DFT results

Within HSEsol, Cu2HgSnTe3Se in Cm is found to have a theoretical band-gap energy of 0.35 eV.
Within r²SCANh, RbNbS5 in P2_1/c is found to have a theoretical band-gap energy of 2.22 eV.
CaCd7O8 in P-6m2 was studied in HSE, where its theoretical band-gap energy equals 1.34 eV.
BaHfN2 in P4/nmm was studied in HSE, where its theoretical band-gap energy equals 2.28 eV. Measurements on BaHfN2 (P4/nmm) find a band gap of 2.17 eV (polycrystal, optical absorption edge).
Y5CuTe4 in I4/m was studied in HSE, where its theoretical band-gap energy equals 0.00 eV.
Within G0W0 with spin-orbit coupling, KCd2Br5 in P2_1/m is found to have a theoretical band-gap energy of 4.84 eV.
Ba2WO5 in Pnma was studied in r²SCANh, where its theoretical band-gap energy equals 4.10 eV. In the lab, it shows a band gap of 3.9 eV (powder, UV-vis diffuse reflectance).
Within HSE, CaLa2O4 in Cmce is found to have a theoretical band-gap energy of 4.82 eV.
Within HSE, GeTeS in P21/c is found to have a theoretical band-gap energy of 1.55 eV.
Within HSE, RbInW2O8 in P-3m1 is found to have a theoretical band-gap energy of 6.34 eV.
Within DD-RSH-CAM with spin-orbit coupling, AgZn2AlSe4 in I-4 is found to have a theoretical band-gap energy of 2.61 eV.
Sc3CuO in Cmcm was studied in r²SCAN, where its theoretical band-gap energy equals 0.00 eV.
Within HSE, Cu2InAlTe4 in I-4 is found to have a theoretical band-gap energy of 1.56 eV.
GeSeS in I212121 was studied in r²SCANh, where its theoretical band-gap energy equals 2.92 eV.
Within HSE, BeGeAs2 in I-42d is found to have a theoretical band-gap energy of 1.28 eV.
Within r²SCAN+rVV10, Li3Ir2In3 in R3m is found to have a theoretical band-gap energy of 0.00 eV.
Within HSE, Cu2CdSiSe4 in P-42m is found to have a theoretical band-gap energy of 1.17 eV.
Within HSE, wurtzite lithium chloride is found to have a theoretical band-gap energy of 7.41 eV. Experimentally, LiCl (Fm-3m) has a band gap of 9.4 eV.
B3 beryllium sulfide was studied in HSE, where its theoretical band-gap energy equals 4.09 eV. Measurements on it find a band gap of 5.5 eV.
Within r²SCAN, Ba3AlO5 in Pnma is found to have a theoretical band-gap energy of 0.55 eV.
AlSb in F-43m was studied in DD-RSH-CAM with spin-orbit coupling, where its theoretical band-gap energy equals 1.60 eV. Measurements on AlSb (F-43m) find a band gap of 1.65 eV (indirect).
Within HSEsol, Mg5Te4S in I-4m2 is found to have a theoretical band-gap energy of 2.99 eV.
Within r²SCAN, La5IrS4 in I4/m is found to have a theoretical band-gap energy of 0.00 eV.
Within r²SCANh, MgZn3Te4 in I-42m is found to have a theoretical band-gap energy of 2.53 eV. In experiments on MgZn3Te4 (alloy, F-43m), the band gap is 2.4 eV (UV-vis-NIR transmittance).
Li2AgIn in F-43m was studied in r²SCAN, where its theoretical band-gap energy equals 0.00 eV.
samarium scandate (SmScO3) in Pnma was studied in HSE (remark: 4f levels left out), where its theoretical band-gap energy equals 6.23 eV. In experiments on SmScO3 (Pnma), the optical gap is 5.55 eV (from extrapolating the direct absorption edge, at an unstated temperature, by spectroscopic ellipsometry, on a film).
Within an optimally tuned hybrid with spin-orbit coupling, ZnBeTe2 in P-4m2 is found to have a theoretical band-gap energy of 2.63 eV.
Within DD-RSH-CAM with spin-orbit coupling, Sc2SeO6 in P212121 is found to have a theoretical band-gap energy of 6.17 eV.
BiScTe3 in P2/m was studied in HSE, where its theoretical band-gap energy equals 0.91 eV.
Within r²SCAN+rVV10, lithium trivanadate (LiV3O8) in P2_1/m is found to have a theoretical band-gap energy of 1.90 eV.
Within HSE, BaAg2SnS4 in I222 is found to have a theoretical band-gap energy of 1.32 eV. Experimentally, it has a band gap of 1.77 eV (orthorhombic, single crystal).
BaHgS2 in Pmc2_1 was studied in HSE, where its theoretical band-gap energy equals 1.98 eV.